Simulation summary

Task: estimate the BEEF-vdW result for PtNi (#166) (ferromagnetic).
Answer: D(E) averaged from about 0.4 eV below to about 0.4 eV above EF 1.338 states/eV per atom, spin polarization ratio near the Fermi energy -52.48 % and largest single-site spin moment (m_max) 0.754 Bohr magnetons
Measurements on Ni0.5Pt0.5 (alloy, Fm-3m) find an ordered moment of 0.28 μB (for Ni, magnetic diffuse neutron scattering).

Q: What does vdW-DF3-opt2 give for AlB2-type MgB2 (#191)?
A: The D(E) averaged from about 0.2 eV below to about 0.2 eV above EF is 0.234 states/eV per atom, the ⟨vF⟩ is 8.365 10⁵ m/s, the Voigt–Reuss–Hill shear modulus is 123.6 GPa, the VRH Young's modulus is 290.7 GPa, the elastic constant C11 is 434.1 GPa and the elastic constant C12 is 60.09 GPa.
In experiments on it, the shear modulus is 115.6 GPa (polycrystal, 295 K, resonant ultrasound spectroscopy) and the Young's modulus is 272.5 GPa (ceramic, resonant ultrasound spectroscopy).

Q: What does HSE06 give for Mn2FeCoC4 (I-4)?
A: The D(E) averaged from about 0.2 eV below to about 0.2 eV above EF is 0.247 states/eV per atom, the spin polarization ratio near the Fermi energy is 20.01 % and the largest single-site spin moment (m_max) is 2.880 Bohr magnetons.

Q: What does SOGGA11 give for Ti8Ni (#139) (at a pressure of 12 GPa)?
A: The volume is 16 Å3/atom.

Task: estimate the r2SCAN result for BaMg2AgSi (#107) ((001) in-plane biaxial strain of +1%).
Answer: strain along the (001) plane normal -0.955 %

Q: What does TM give for La3PtPd8 (#166)?
A: The calculated E_gap is 0.0 eV.

Q: What does revTPSS give for HfTiFe3As2 (#160)?
A: The calculated direct band gap is 0.875 eV.

Q: What does PET-MAD-S 1.6 (machine-learned potential) give for TlAsP2S6 (P21)?
A: The Voigt–Reuss–Hill shear modulus is 6.22 GPa, the VRH Young's modulus is 16.06 GPa, the VRH Poisson's ratio is 0.291, the polycrystalline longitudinal sound velocity is 2.463 km/s, the S-wave velocity of the polycrystalline material is 1.338 km/s and the elastic Debye temperature θD is 151.0 K.